[r2SCAN+rVV10] tetragonal ordered Ge0.5Si0.5S2 (P-4m2) (remark: without LO-TO splitting): highest optical phonon frequency at Γ = 625 cm-1
[PBE] Na2Li2TeSe (R3m) (remark: without LO-TO splitting): highest optical phonon frequency at Γ = 268 cm-1
[PBEsol] orthorhombic GeSb2SeTe3 (Imm2) (remark: without LO-TO splitting): highest optical phonon frequency at Γ = 195 cm-1
[vdW-DF] fluorite-type CoSi2 (Fm-3m), -1% biaxial strain in the (001) plane (remark: without LO-TO splitting): highest optical phonon frequency at Γ = 314 cm-1
[PET-OMAD-S+D3(BJ) (machine-learned potential)] PtPdSe2S2, 2D sheet, +2.25% uniaxial strain along a shortest lattice vector, other dimensions held (remark: without LO-TO splitting): highest optical phonon frequency at Γ = 423 cm-1
[WC] tetragonal GaAlB2As4 (P-42m) (remark: without LO-TO splitting): highest optical phonon frequency at Γ = 605 cm-1
[PBE+D3(BJ)] hexagonal tungsten sulfide WS2 (P63/mmc), +1% biaxial strain in the (0001) plane (remark: without LO-TO splitting): highest optical phonon frequency at Γ = 433 cm-1; vs observed: WS2 (P63/mmc): highest zone-centre phonon = 438 cm⁻¹ (at 300 K, by infrared reflectance, on a pressed pellet)
[r2SCAN+D3(BJ)-ATM] orthorhombic La4N2S3 (Pnnm) (remark: without LO-TO splitting): highest optical phonon frequency at Γ = 513 cm-1